DFT results

According to hybrid DFT (HSE06), Hf2ZrGa3Al6 (#69) ((001) in-plane biaxial strain of +1.6%) has a theoretical band gap of 0.00 eV. At the DFT (r2SCAN) level, ScCuSn (#186) (at the lattice parameters of ScPtSn) shows a theoretical band gap of 0.00 eV. At the mBEEF level, Sn3HgSeTe3 (#38) shows a theoretical band gap of 0.00 eV. At the HISS+SOC level, Sr2MgBi2 (#36) shows a theoretical band gap of 0.66 eV. According to hybrid DFT (HSE06), Zr4Al3 (#191) has a theoretical band gap of 0.00 eV. As measured, it has a band gap of 0 eV (metallic, no gap). According to WC, Sr2CN2F2 (#164) (uniaxial strain ε = +0.5% along [1-100]) has a theoretical band gap of 3.84 eV. At the DD-r2SCANH level, CdI2-type VI2 (#164) shows a theoretical band gap of 3.81 eV. According to DD-PBE0, MgZn2Se3 (#31) (at the lattice parameters of MgZn2S3) has a theoretical band gap of 3.49 eV. At the DFT (LDA) level, Ta2WZrSe8 (#156) shows a theoretical band gap of 0.00 eV. At the HSEsol level, HfZrRh2As2 (#160) shows a theoretical band gap of 1.45 eV. According to SCAN+rVV10, TaVSiC3 (P3m1) has a theoretical band gap of 0.00 eV. At the TASK level, Sr3Ti2SnO9 (#164) shows a theoretical band gap of 3.47 eV. At the hybrid DFT (HSE06) level, Ge3S4Se2 (#156) shows a theoretical band gap of 0.66 eV. At the TPSS level, RhGeO4 (Cmmm) (+2% uniaxial strain along [010], other dimensions held) shows a theoretical band gap of 0.00 eV. According to GW (G₀W₀@r2SCAN), CaTl2I4 (#12) (uniaxial strain ε = -2.4% along [010]) has a theoretical band gap of 3.90 eV. At the DFT-PBEsol level, AcLaTl2SeS3 (#6) shows a theoretical band gap of 1.84 eV. According to DD-r2SCANH, 4H-SnS2 (#186) (applied [1-100]–[0001] shear of +1.12%) has a theoretical band gap of 2.36 eV. Measurements on unstrained SnS2 (4-layer polytype, P63mc) find a band gap of 2.22 eV (optical absorption). According to HSE06+D3, HgI (I4/mmm) (remark: doubtful: two programs disagree under rev-vdW-DF2) has a theoretical band gap of 2.55 eV. Experimentally, it has a band gap of 2.37 eV (at 300 K, by optical absorption, on a single crystal). At the hybrid DFT (HSE06) level, InBiTe2 (#160) shows a theoretical band gap of 0.52 eV. At the hybrid DFT (HSE06) level, PbS (F-43m) shows a theoretical band gap of 1.30 eV. When PbS (phase not stated) is measured, the band gap is 0.41 eV (bulk value). At the RS-DDH level, HfSn2S6 (R-3) shows a theoretical band gap of 1.59 eV. At the hybrid DFT (HSE06) level, NbPt2Se4Te2 (#12) (at the lattice parameters of VPt2Se4Te2) shows a theoretical band gap of 0.00 eV. According to PBEsol0, Ca2V2O7 (#12) has a theoretical band gap of 5.51 eV. Experiment gives Ca2V2O7 (P-1) a band gap of 2.67 eV (powder, UV-visible absorption edge). At the B3PW91 level, Al3PAsSb (#156) ((11-20) in-plane biaxial strain of +1.6%) shows a theoretical band gap of 1.49 eV. According to rVV10, 2H-WSe2 has a theoretical band gap of 0.92 eV. As measured, it has a band gap of 1.3 eV (2H, time-resolved ARPES). According to DD-RSH-CAM, RbAgTiF6 (P312) has a theoretical band gap of 9.12 eV. According to DFT (r2SCAN), LaY2Si6 (R-3m) has a theoretical band gap of 0.00 eV. At the hybrid DFT (HSE06) level, Sr2Fe2OS2H2 (#139) (at the lattice parameters of Sr2Fe2OS2F2) (remark: doubtful) shows a theoretical band gap of 1.76 eV. According to hybrid DFT (HSE06), Lu2BiSbO8 (#5) has a theoretical band gap of 2.81 eV. According to evGW0@PBEsol, LaScTa2O8 (#5) ((100) in-plane biaxial strain of -1%) has a theoretical band gap of 5.97 eV. At the DD-r2SCANH level, ZnGa2Te4 (#111) (at the lattice parameters of ZnAl2Te4) shows a theoretical band gap of 1.53 eV. In the lab, unstrained ZnGa2Te4 (defect chalcopyrite, I-4) shows a band gap of 1.35 eV (298 K, structure assignment uncertain). According to GW (G₀W₀@r2SCAN), Sc4Ga3N7 (#160) (at the lattice parameters of Sc4In3N7) has a theoretical band gap of 1.60 eV.